Calculated properties

orthorhombic TiTa2Ge6 [C222, #21]
functional: PET-OMat-S (machine-learned potential)
incompressibility: 139 GPa

tetragonal NbIr2Al3 [P4/mmm, #123], in the NbNi2Al3 lattice
functional: rMS-RPBEl
density of electronic states g(E) within roughly 0.2 eV on either side of the Fermi level: 0.212 states/eV per atom

tetragonal TaW3Co8 [P-4m2, #115]
functional: HSE06
remark: doubtful: it includes the strain energy of another functional's geometry
ΔE_f: 0.06 eV atom⁻¹

orthorhombic CsRbAg2SSe [Amm2, #38]
functional: PET-MAD-S 1.6+D3(BJ) (machine-learned potential)
ΔE_f: -0.78 eV atom⁻¹

triclinic C30H20 [P-1, #2], P = 2 GPa
functional: r2SCAN+D3(BJ)
remark: doubtful: the cell isn't fully relaxed
direction-averaged hole mass m_h (harmonic mean): 5.419 m0

ScInGaCrO6 [R3]
functional: HSE06
ΔE_f: -2.37 eV atom⁻¹

rhombohedral cadmium indate [R3m, #160]
functional: PBEsol
mean atomic volume: 13.8 Å^3/atom
experimental value: CdIn2O4 (Fd-3m): volume = 13.75 Å³/atom (diffraction)

tetragonal BaCa2GaO4F [I4/mcm, #140], under biaxial strain of -3% in the (001) plane, other dimensions fixed
functional: r2SCAN
E_strained − E_unstrained: 21.80 meV per atom
⟨σ_∥⟩ (tension positive): -8.618 GPa

cubic TiCu4Cd [F-43m, #216], in the ZrCu4Cd lattice
functional: PBEsol
incompressibility: 114 GPa

tetragonal LaAg2Ga2 [I4/mmm, #139]
functional: BEEF-vdW
density of electronic states g(E) within roughly 0.2 eV on either side of the Fermi level: 0.593 states/eV per atom

tetragonal Rh8Fe [I4/mmm, #139], P = 4 GPa
functional: BEEF-vdW
total magnetic moment per atom: 0.20 Bohr magnetons per atom

monoclinic CaZnAs [C2/m, #12]
functional: r2SCAN
incompressibility: 56 GPa

cubic phosphorus [Im-3m, #229]
functional: vdW-DF2
density of electronic states g(E) within roughly 0.2 eV on either side of the Fermi level: 0.605 states/eV per atom
⟨v_F⟩: 12.69 10⁵ m/s

In5GaSe8 [I-4], on the lattice of In5GaS8
functional: OFR2
density of electronic states g(E) within roughly 0.4 eV on either side of the Fermi level: 0.209 states/eV per atom

tetragonal AuGaCl4 [I-4, #82]
functional: r2SCAN
electron band mass: 0.47 m0

trigonal Pd2PTe3 [P-3m1, #164]
functional: MACE-MPA-0 (machine-learned potential)
mean atomic volume: 24.3 Å^3/atom

trigonal CoRuNiSi6 [P3m1, #156]
functional: MACE-MPA-0 (machine-learned potential)
Voigt–Reuss–Hill shear modulus: 33.62 GPa
Hill-averaged Young's modulus: 94.55 GPa
C11: 210.2 GPa
C12: 138.3 GPa
C13: 142.0 GPa
C33: 251.6 GPa

trigonal ZnHg4S5 [P3m1, #156]
functional: r2SCAN
mean atomic volume: 24.8 Å^3/atom

trigonal Mg6Rh2Pt [P-3m1, #164]
functional: r2SCAN
mean atomic volume: 16.6 Å^3/atom

monoclinic TiNbO4 [C2/m, #12]
functional: BEEF-vdW
remark: doubtful: the average over energy may be far from the value at the Fermi level itself, and can even change the other way
density of electronic states g(E) within roughly 0.4 eV on either side of the Fermi level: 0.548 states/eV per atom

tetragonal Ru2RhCo4Ni [P4/mmm, #123]
functional: r2SCAN
remark: doubtful
Voigt–Reuss–Hill shear modulus: 82.73 GPa
Hill-averaged Young's modulus: 218.6 GPa
C11: 269.5 GPa
C12: 150.5 GPa
C13: 186.8 GPa
C33: 248.4 GPa

orthorhombic Ag12Ga3Au [Fmm2, #42]
functional: HSE06
calculated E_g: 0.00 eV

orthorhombic indium antimonide [Pmna, #53], uniaxial [001] strain of -3%
functional: PBEsol
density of electronic states g(E) within roughly 0.4 eV on either side of the Fermi level: 0.499 states/eV per atom
uniaxial stress (+ tensile, − compressive): -2.987 GPa

Mg4LaIn3 [P4/mmm]
functional: HSE06
ΔE_f: -0.29 eV atom⁻¹